InB₃As₄ (R3m), under 10 GPa
functional: PET-OMAD-S (machine-learned potential)
cell volume per atom: 15.1 Å^3/atom

ordered In₀.₇₅Ga₀.₂₅As (P3m1)
functional: PET-OMat-S (machine-learned potential)
cell volume per atom: 28.2 Å^3/atom

1T-HfS₂, uniaxial [11̄00] strain of +3.6%
functional: r2SCAN+D3(BJ)
cell volume per atom: 22.7 Å^3/atom

A15 Nb₃Ge, uniaxial [001] strain of +1.5%
functional: GGA-PBEsol
cell volume per atom: 16.7 Å^3/atom
experimental value: unstrained Nb3Ge (Pm-3n): volume 17.25 Å³/atom (diffraction)

tantalum oxide Ta₂O₅ (Pmmn), uniaxial [001] strain of -1%
functional: GGA-PBEsol
cell volume per atom: 13.7 Å^3/atom
experimental value: unstrained Ta2O5 (Pmmm): volume 12.73 Å³/atom (diffraction)

CoPt8 (I4/mmm), -0.75% biaxial strain in the (001) plane
functional: SevenNet-0 (machine-learned potential)
cell volume per atom: 15.3 Å^3/atom

cadmium telluride CdTe, under biaxial strain of -1% in the (111) plane
functional: vdW-DF2
cell volume per atom: 38.9 Å^3/atom
experimental value: unstrained CdTe (F-43m): volume 34.01 Å³/atom (diffraction)

scandium tantalum phosphide ScTaP (P4/nmm)
functional: r²SCAN
cell volume per atom: 17.3 Å^3/atom

Ni-Rh-Pt-Al compound NiRhPt₄Al₆ (I4/mmm)
functional: PET-OMat-S (machine-learned potential)
cell volume per atom: 14.3 Å^3/atom

strontium mercury fluoride Sr₃HgF₈ (Pm3̄m)
functional: GGA-PBEsol
cell volume per atom: 15.6 Å^3/atom

Ba₄Ag₂AsP (P2/m)
functional: PET-MAD-S 1.6 (machine-learned potential)
cell volume per atom: 38.7 Å^3/atom

CsRb2InCl4 (P2/m)
functional: SCAN+rVV10
cell volume per atom: 35.8 Å^3/atom

hafnium zirconium aluminum carbide Hf₂ZrAlC₄ (Pmmm)
functional: r2SCAN+SOC
cell volume per atom: 12.1 Å^3/atom

calcium bismuth oxide CaBi₂O₆ (P3̄1m)
functional: HSE06
cell volume per atom: 14.7 Å^3/atom

K₂PF₅ (I4mm)
functional: SevenNet-l3i5 (machine-learned potential)
cell volume per atom: 17.6 Å^3/atom

Mn₈C₃N (C2/m)
functional: HSE06
remark: doubtful
cell volume per atom: 11.2 Å^3/atom

tetragonal GeO₂
functional: PET-OMAD-S (machine-learned potential)
cell volume per atom: 9.4 Å^3/atom
experimental value: volume 9.21 Å³/atom (diffraction)

Ba₃NF₃ (Pm3̄m)
functional: r²SCAN
cell volume per atom: 23.9 Å^3/atom

Hf4PbGe (I422)
functional: TM
cell volume per atom: 20.7 Å^3/atom

potassium barium bismuth antimonide K₂Ba₂BiSb (P4̄m2)
functional: HSE06
cell volume per atom: 47.8 Å^3/atom

KSeO₂F (P2₁/m), uniaxial [100] strain of +0.8%
functional: OFR2
cell volume per atom: 17.8 Å^3/atom

tin mercury sulfide SnHgS₂ (P3m1), uniaxial [112̄0] strain of +0.5%
functional: r2SCAN+SOC
remark: doubtful: it relaxed to a cell whose proportions differ from the given one's by over 8%
cell volume per atom: 28.0 Å^3/atom

Pt-Ag compound Pt₈Ag (I4/mmm)
functional: HSE06
cell volume per atom: 15.3 Å^3/atom

D019 Ti₃Sn (P6₃/mmc)
functional: GGA-PBEsol
cell volume per atom: 17.4 Å^3/atom